Calculated properties

With r2SCAN, we obtain for Hf₂ZrTiO₈ in I-42m, tetragonal (under uniaxial strain of -1% in the [110] direction) a calculated smallest valence-to-conduction band gap at the same k-point of 3.923 eV. Calculations on KTaO₂S in P4mm, tetragonal with HSE06@PBE yield a calculated smallest valence-to-conduction band gap at the same k-point of 3.687 eV. With AM05, we obtain for wurtzite indium phosphide a calculated smallest valence-to-conduction band gap at the same k-point of 0.504 eV. In experiments on InP (P63mc), the band gap is 1.42 eV (nanostructure, 300 K, photoluminescence). With r2SCAN, we obtain for Ge₃As₄ in P6₃, hexagonal (remark: doubtful: the gap is so narrow that the bands may be crossed or inverted) a calculated smallest valence-to-conduction band gap at the same k-point of 0.240 eV. With GW (G₀W₀@PBE), we obtain for wurtzite gallium phosphide a calculated smallest valence-to-conduction band gap at the same k-point of 2.247 eV. In the lab, GaP (P63mc) shows a band gap of 2.19 eV (nanostructure, film, 10 K, photoluminescence excitation). Calculations on monoclinic zirconia (+1.6% biaxial strain parallel to (010)) with GW (G₀W₀@PBEsol) yield a calculated smallest valence-to-conduction band gap at the same k-point of 5.340 eV. In the lab, unstrained ZrO2 (monoclinic, P21/c) shows a smallest direct gap of 5.3 eV (electron energy loss spectroscopy). Calculations on Ge3SiO8 in P2/m (-1.6% uniaxial strain along [001]) with HSE06@PBE yield a calculated smallest valence-to-conduction band gap at the same k-point of 3.740 eV. With HSE06@PBE, we obtain for Cd₄SSe₂Te in Pm, monoclinic (under uniaxial strain of -1.5% in the [010] direction) a calculated smallest valence-to-conduction band gap at the same k-point of 0.882 eV. With r2SCAN+D3(BJ), we obtain for LiCuBr₂ in P-4m2, tetragonal (-0.75% biaxial strain parallel to (001)) a calculated smallest valence-to-conduction band gap at the same k-point of 2.224 eV. Calculations on ordered Sc₀.₇₅In₀.₂₅N in P-43m, cubic with GW (G₀W₀@PBEsol) yield a calculated smallest valence-to-conduction band gap at the same k-point of 2.938 eV. With GW (G₀W₀@LDA), we obtain for InGaS2 in R3m a calculated smallest valence-to-conduction band gap at the same k-point of 1.836 eV. Calculations on GeC₃O₈ in C2, monoclinic (+3% biaxial strain parallel to (001)) with r2SCAN yield a calculated smallest valence-to-conduction band gap at the same k-point of 5.005 eV. Calculations on Sc2In3GaN6 in Cm with HSE06 yield a calculated smallest valence-to-conduction band gap at the same k-point of 2.577 eV. With GW (G₀W₀@PBE), we obtain for K₂AlBZrO₆ in R3m, rhombohedral a calculated smallest valence-to-conduction band gap at the same k-point of 5.261 eV. With GW (G₀W₀@PBE), we obtain for cubic cadmium fluoride a calculated smallest valence-to-conduction band gap at the same k-point of 6.356 eV. As measured, it has a smallest direct gap of 8.4 eV. Calculations on tetragonal perovskite potassium niobate with GW (G₀W₀@PBE) yield a calculated smallest valence-to-conduction band gap at the same k-point of 3.706 eV.